At the TASK level, CoScO<sub>3</sub> perovskite shows a calculated band gap E<sub>g</sub> of 1.1 eV.
According to r2SCAN+D4, U<sub>2</sub>B<sub>2</sub>O<sub>8</sub>(SeO<sub>3</sub>) (P-1) has a calculated band gap E<sub>g</sub> of 1.8 eV.
At the HSE level, defect chalcopyrite CdIn<sub>2</sub>Te<sub>4</sub> shows a calculated band gap E<sub>g</sub> of 1.7 eV. Measurements on it find a band gap of 1.27 eV (optical absorption).
At the HSE06+D3 level, Mg4As2Te (I-4m2) shows a calculated band gap E<sub>g</sub> of 2.3 eV.
According to HSE, Ba<sub>9</sub>Hg<sub>2</sub>Te<sub>9</sub> (I4/mmm) has a calculated band gap E<sub>g</sub> of 1.6 eV.
According to r²SCAN, Y2O3 (Pbcn) has a calculated band gap E<sub>g</sub> of 4.9 eV. When Y2O3 (Ia-3) is measured, the band gap is 5.6 eV (approximate).
At the DD-r2SCANH with spin-orbit coupling level, chalcopyrite AgGaSe<sub>2</sub> shows a calculated band gap E<sub>g</sub> of 1.5 eV. As measured, it has a band gap of 1.83 eV (chalcopyrite, 300 K).
According to GW (G0W0 from r2SCAN), Na<sub>3</sub>BO<sub>3</sub> (P6<sub>3</sub>/m) has a calculated band gap E<sub>g</sub> of 6.1 eV.
At the HSE level, Cs<sub>2</sub>NaAl<sub>2</sub>AsSe<sub>3</sub> (Pnma) shows a calculated band gap E<sub>g</sub> of 2.8 eV.
At the HSE level, InGaP2 (Pmc21) shows a calculated band gap E<sub>g</sub> of 1.8 eV. In experiments on Ga0.5In0.5P (alloy, F-43m), the band gap is 1.85 eV (direct).
At the DD-RSH-CAM with spin-orbit coupling level, chalcopyrite CdSiSb<sub>2</sub> shows a calculated band gap E<sub>g</sub> of 0.7 eV.
At the DD-RSH-CAM level, Li3Ca2PN4 (C2/m) shows a calculated band gap E<sub>g</sub> of 4.0 eV.
According to G0W0 with spin-orbit coupling, As2TeSe2 (C2/m) has a calculated band gap E<sub>g</sub> of 1.0 eV. In experiments on As2TeSe2 (amorphous), the optical gap is 1.01 eV (optical absorption edge).
At the DD-r2SCANH with spin-orbit coupling level, Ba<sub>3</sub>Lu<sub>2</sub>O<sub>5</sub>Cl<sub>2</sub> (I4/mmm) shows a calculated band gap E<sub>g</sub> of 6.2 eV.
According to HSE, Y3Ga4IrO12 (Ia-3) has a calculated band gap E<sub>g</sub> of 3.1 eV.
At the r²SCAN level, K<sub>3</sub>BiPa<sub>2</sub>O<sub>9</sub> (Cmmm) shows a calculated band gap E<sub>g</sub> of 1.5 eV.
According to G0W0 with spin-orbit coupling, TiSn<sub>7</sub>O<sub>16</sub> (Immm) has a calculated band gap E<sub>g</sub> of 3.7 eV.
At the HSE level, α-GeTe (R3m) shows a calculated band gap E<sub>g</sub> of 0.8 eV. When it is measured, the optical gap is 0.8 eV (crystalline, approximate absorption edge, probably Burstein-shifted above the true gap).
According to GGA-PBEsol, NaLiHfZr<sub>3</sub>N<sub>6</sub> (P3<sub>1</sub>12) has a calculated band gap E<sub>g</sub> of 0.6 eV.
According to HSE, Ca<sub>7</sub>La<sub>16</sub>BeSn<sub>8</sub>O<sub>48</sub> (P1) has a calculated band gap E<sub>g</sub> of 5.7 eV.
According to HSE, VF<sub>5</sub> (P-4) has a calculated band gap E<sub>g</sub> of 4.9 eV.
According to r2SCANh, Sr<sub>16</sub>Ti<sub>6</sub>IrTaO<sub>32</sub> (P2/m) has a calculated band gap E<sub>g</sub> of 2.2 eV.
According to HSE, double perovskite Sr<sub>2</sub>TmSbO<sub>6</sub> (remark: 4f levels left out) has a calculated band gap E<sub>g</sub> of 5.7 eV.
At the HSE level, MgZnHf<sub>2</sub>N<sub>4</sub> (R3m) shows a calculated band gap E<sub>g</sub> of 2.2 eV.